1. La2Ge3Si (Imm2, No. 44): r²SCAN cell volume per atom 23.6 Å³ per atom
2. Rb2CeSnTe4 (P2/m, No. 10): r²SCAN+rVV10 cell volume per atom 38.2 Å³ per atom
3. Rb2La2PuO6 (C2/m): r²SCAN+U cell volume per atom 20.9 Å³ per atom
4. Ti8FeRh3 (P4/mmm, No. 123): r²SCAN cell volume per atom 15.0 Å³ per atom
5. CaCo5Zn7 (Imm2): r²SCAN cell volume per atom 13.8 Å³ per atom
6. Zr2NiSiP (P6_3/mmc, No. 194): r²SCAN cell volume per atom 16.6 Å³ per atom
7. AgCu3O2 (R-3m, No. 166): r²SCAN cell volume per atom 14.1 Å³ per atom
8. PbLaPaO2 (I4mm, No. 107): r²SCAN cell volume per atom 21.3 Å³ per atom
9. V3Zn3N (Fd-3m, No. 227): r²SCAN cell volume per atom 11.9 Å³ per atom
10. Pd4InSb (Pnma, No. 62): r²SCAN cell volume per atom 17.2 Å³ per atom
11. Y2IrPtGa4 (Amm2, No. 38): r²SCAN cell volume per atom 18.3 Å³ per atom
12. Mg5Au6Zn (Immm, No. 71): r²SCAN cell volume per atom 17.2 Å³ per atom
13. Zr2NbSi2 (P4/mbm): r²SCAN cell volume per atom 17.8 Å³ per atom
14. iridium (R-3m, No. 166): r²SCAN cell volume per atom 14.8 Å³ per atom [measured: Ir (Fm-3m): volume = 14.15 Å³/atom (diffraction)]
15. TiPd6Ag (P4/mmm, No. 123): r²SCAN cell volume per atom 15.1 Å³ per atom
16. C16H19NO3S (P21): r²SCAN+rVV10 cell volume per atom 8.8 Å³ per atom